Mg4SSe3 (space group R3m)
functional: LDA
lattice constant a: 4.106 Å
cell parameter along the c axis: 40.28 Å

SnGe7 (space group Amm2), thallium incorporated on the tin sublattice, 1-in-4 replacement
functional: r²SCAN
lattice constant a: 4.080 Å
b-axis lattice constant: 8.204 Å
cell parameter along the c axis: 11.67 Å
average distance from the impurity site to the 4 nearest atoms: 2.602 Å
relative change in mean atomic volume: 0.277 %

CoNi2Al3 (space group P-3m1), tin incorporated on the aluminum sublattice (next to 2 Co and 6 Ni), 1-in-18 replacement
functional: GGA-PBEsol
lattice constant a: 4.051 Å
cell parameter along the c axis: 4.977 Å
average distance from the impurity site to the 8 nearest atoms: 2.553 Å
relative change in mean atomic volume: 1.754 %

Zr2Pt3S2Se8 (space group P-3m1), phosphorus incorporated on the sulfur sublattice, 1-in-6 replacement
functional: PBE+D3(BJ)
lattice constant a: 3.722 Å
cell parameter along the c axis: 26.53 Å
average distance from the impurity site to the 3 nearest atoms: 2.561 Å
relative change in mean atomic volume: -1.178 %

YSc2InN4 (space group I-4m2), under +2.25% of biaxial strain in the (001) plane
functional: GGA-PBEsol
lattice constant a: 4.732 Å
cell parameter along the c axis: 9.112 Å

W2S3Se (space group P3m1), chlorine incorporated on the selenium sublattice, 1-in-4 replacement
functional: PBE+D3(BJ)
lattice constant a: 3.167 Å
cell parameter along the c axis: 12.28 Å
average distance from the impurity site to the 3 nearest atoms: 2.498 Å
relative change in mean atomic volume: -1.036 %

hafnium(IV) carbide (HfC) (space group I4/mmm), -0.8% biaxial strain in the (001) plane
functional: GGA-PBE
lattice constant a: 3.260 Å
cell parameter along the c axis: 4.663 Å

3R-molybdenum(IV) selenide, arsenic incorporated on the selenium sublattice (site 2 of 2), 1-in-24 replacement
functional: r2SCAN+D3(BJ)
lattice constant a: 3.317 Å
cell parameter along the c axis: 19.09 Å
average distance from the impurity site to the 3 nearest atoms: 2.534 Å
relative change in mean atomic volume: -1.115 %

TiW (space group Pm-3m)
functional: r²SCAN
lattice constant a: 3.169 Å

GaAlP2 (space group P3m1), selenium incorporated on the phosphorus sublattice (next to 3 Al and 1 Ga), with 2.78% selenium
functional: GGA-PBEsol
lattice constant a: 3.858 Å
cell parameter along the c axis: 6.332 Å
average distance from the impurity site to the 4 nearest atoms: 2.519 Å
relative change in mean atomic volume: 0.522 %

BaLaGaO4 (space group P212121), germanium incorporated on the gallium sublattice, 1-in-4 replacement
functional: GGA-PBE
lattice constant a: 5.970 Å
b-axis lattice constant: 7.295 Å
cell parameter along the c axis: 10.12 Å
average distance from the impurity site to the 4 nearest atoms: 1.917 Å
relative change in mean atomic volume: -0.351 %

HfTi3N4 (space group R-3m), tin incorporated on the titanium sublattice (site 2 of 2), 1-in-12 replacement
functional: GGA-PBEsol
lattice constant a: 3.062 Å
cell parameter along the c axis: 29.72 Å
average distance from the impurity site to the 6 nearest atoms: 2.157 Å
relative change in mean atomic volume: 2.189 %

Ga2C3N6 (space group R-3c)
functional: GGA-PBEsol
lattice constant a: 5.596 Å
cell parameter along the c axis: 27.87 Å
density: 3.421 g/cc
avg. NN distance rNN: 1.372 Å
average nearest-neighbor distance around Ga (CN = 6): 2.063 Å

MgCd3Te4 (space group R3m)
functional: GGA-PBEsol
lattice constant a: 4.583 Å
cell parameter along the c axis: 44.80 Å
density: 5.330 g/cc
avg. NN distance rNN: 2.801 Å
smallest interatomic separation: 2.790 Å

fluorite-type cobalt disilicide, bismuth incorporated on the silicon sublattice, 1-in-16 replacement
functional: LDA
lattice constant a: 5.355 Å
average distance from the impurity site to the 4 nearest atoms: 2.433 Å
relative change in mean atomic volume: 4.697 %

C40 TaSi2 (space group P6222)
functional: GGA-PBE
lattice constant a: 4.811 Å
cell parameter along the c axis: 6.602 Å
density: 8.924 g/cc
avg. NN distance rNN: 2.586 Å
smallest interatomic separation: 2.569 Å
observed: a = 4.773, c = 6.552 Å (CrSi2 type), density = 9.1 g/cm³ (C40)

CoCuGaAs (space group Pmn21)
functional: GGA-PBE
lattice constant a: 3.359 Å
b-axis lattice constant: 5.755 Å
cell parameter along the c axis: 5.896 Å
density: 7.784 g/cc
avg. NN distance rNN: 2.359 Å
smallest interatomic separation: 2.320 Å

Ru3RhCo2Al6 (space group Cmmm)
functional: GGA-PBEsol
lattice constant a: 5.846 Å
b-axis lattice constant: 17.54 Å
cell parameter along the c axis: 2.964 Å
density: 7.496 g/cc
avg. NN distance rNN: 2.524 Å
average nearest-neighbor distance around Ru (CN = 8): 2.544 Å

PtGe2 (space group Pnnm)
functional: r²SCAN
lattice constant a: 5.761 Å
b-axis lattice constant: 6.215 Å
cell parameter along the c axis: 2.971 Å
density: 10.62 g/cc
avg. NN distance rNN: 2.506 Å
smallest interatomic separation: 2.501 Å
observed: a = 5.779, b = 6.197, c = 2.914 Å (diffraction, on the paper's own axes)

YPt5 (space group P6/mmm)
functional: r²SCAN
lattice constant a: 5.318 Å
cell parameter along the c axis: 4.427 Å

MgCd2O3 (space group P3m1)
functional: GGA-PBE
lattice constant a: 3.481 Å
cell parameter along the c axis: 8.732 Å
density: 5.385 g/cc
avg. NN distance rNN: 2.102 Å
smallest interatomic separation: 1.967 Å

Sc2O3, (0001) film, about 7 Å thick
functional: GGA-PBEsol
lattice constant a: 3.067 Å
avg. NN distance rNN: 2.024 Å
thickness between the outermost atoms: 4.612 Å

MgTiCu2 (space group P4/mmm), tantalum incorporated on the titanium sublattice, with 12.5% tantalum
functional: GGA-PBE
lattice constant a: 3.100 Å
cell parameter along the c axis: 6.360 Å
average distance from the impurity site to the 8 nearest atoms: 2.657 Å
relative change in mean atomic volume: 0.124 %

RhCu (space group P-6m2)
functional: GGA-PBE
lattice constant a: 2.669 Å
cell parameter along the c axis: 4.314 Å
density: 10.39 g/cc
avg. NN distance rNN: 2.651 Å
smallest interatomic separation: 2.651 Å

cubic Ti3Sb, indium incorporated on the antimony sublattice, 1-in-8 replacement
functional: GGA-PBEsol
lattice constant a: 5.156 Å
average distance from the impurity site to the 12 nearest atoms: 2.906 Å
relative change in mean atomic volume: 0.260 %

Sc3GaAl4N8 (space group R-3m)
functional: GGA-PBE
lattice constant a: 6.049 Å
cell parameter along the c axis: 14.83 Å

rubidium(I) oxide (Rb2O) (space group R-3m)
functional: GGA-PBE
lattice constant a: 4.272 Å
cell parameter along the c axis: 19.77 Å
density: 2.981 g/cc
avg. NN distance rNN: 2.789 Å
smallest interatomic separation: 2.789 Å
observed: Rb2O (Fm-3m): density = 4 g/cm³

In3Ga3As4Sb2 (space group P3m1), germanium incorporated on the antimony sublattice (next to 4 Ga), 1-in-6 replacement
functional: GGA-PBEsol
lattice constant a: 4.240 Å
cell parameter along the c axis: 20.86 Å
average distance from the impurity site to the 4 nearest atoms: 2.437 Å
relative change in mean atomic volume: -1.510 %

Sr3LaSi8 (space group R32)
functional: r²SCAN
lattice constant a: 9.219 Å
cell parameter along the c axis: 11.31 Å

α-trigermanium tetranitride
functional: GGA-PBEsol
lattice constant a: 8.224 Å
cell parameter along the c axis: 5.946 Å
observed: a = 8.202, c = 5.941 Å (α)

Co3NiSi4 (space group R3)
functional: GGA-PBEsol
lattice constant a: 6.215 Å
cell parameter along the c axis: 7.649 Å

baddeleyite titanium(IV) oxide
functional: GGA-PBEsol
lattice constant a: 4.783 Å
b-axis lattice constant: 4.867 Å
cell parameter along the c axis: 5.004 Å
density: 4.624 g/cc
avg. NN distance rNN: 1.914 Å
cell angle beta (conventional cell): 100.0 degrees
observed: density = 4.72 g/cm³ (akaogiite)